DFT results

Task: estimate the SCAN+rVV10 result for C10H24Cu2N4O8 [P-1] (external pressure of 0.5 GPa) (remark: not the ground state; doubtful).
Answer: harmonic average of the effective mass of holes over crystal directions 3.075 m_e

Experimentally, unstrained PbTe (Fm-3m) has a refractive index of 5.5 (infrared).
Task: estimate the PBEsol0 result for lead monotelluride (PbTe) [P63/mmc] (-2% [0001] uniaxial strain) (remark: doubtful).
Answer: absorption edge at α = 10 μm⁻¹ 2.228 eV, reflectivity at 589 nm 46.34 %, real part of the complex refractive index at 589 nm 5.254, optical extinction coefficient at a wavelength of 589 nm 0.231, real part of the complex refractive index at 193 nm 0.753 and optical extinction coefficient at a wavelength of 193 nm 2.254

Task: estimate the DFT-LDA result for wurtz-stannite HgCu2SiS4 (remark: doubtful: it includes the strain energy of another functional's geometry).
Answer: ΔEf -0.52 eV/atom

Q: What does DFT (PBEsol) give for Al4Cu5Ta [P4/mmm]?
A: The ΔEf is -0.16 eV/atom.

Task: estimate the DFT-LDA result for dipalladium silicide (Pd2Si) [P-62m].
Answer: DOS within ~0.2 eV of EF 0.200 states/eV per atom

Task: estimate the optB86b-vdW result for Sn2AgNi3Sb [Cm].
Answer: DOS within ~0.2 eV of EF 0.471 states/eV per atom

Q: What does r2SCAN meta-GGA give for PbY6Ge3Si4 [P1] ((001) biaxial strain, ε = -3%)?
A: The atomic volume is 21.3 Å^3/atom.

Q: What does rVV10 give for Zn4RuLa [F-43m]?
A: The lowest optical phonon frequency at Γ (imaginary shown as negative) is 74.73 1/cm.

Q: What does DFT (PBEsol) give for CrHfTi [Imma] (remark: without LO-TO splitting)?
A: The highest phonon wavenumber at q = 0 (without LO–TO splitting) is 299 1/cm.

When Ni3Mo (Pmmn) is measured, the volume is 11.90 Å³/atom (diffraction).
Q: What does optB88-vdW give for Ni3Mo [Pmmm]?
A: The atomic volume is 12.0 Å^3/atom.

Task: estimate the MGGAC result for C25H23NO [C2].
Answer: computed electronic band gap 2.24 eV

Q: What does DFT (PBEsol) give for MoW3O12 [I4mm] ((110) biaxial strain, ε = +2%)?
A: The computed electronic band gap is 0.31 eV.

Task: estimate the r2SCAN meta-GGA result for AgCaCl4 [I4/mcm].
Answer: ΔEf -1.58 eV/atom

Q: What does TM give for C7H8N4S [P21] (external pressure of 2 GPa)?
A: The computed direct gap Eg,dir is 2.681 eV.

Q: What does DFT (PBEsol) give for CuAlSTe [I212121]?
A: The lattice parameter a is 5.622 angstrom, the lattice parameter b is 5.647 angstrom, the c-axis length is 11.18 angstrom, the volumetric mass density is 4.683 g/cm3 and the average nearest-neighbor distance ⟨dNN⟩ is 2.373 angstrom.

Q: What does vdW-DF2 give for C4H10N4Se2 [P-1] (external pressure of 4 GPa)?
A: The me* is 2.26 m_e.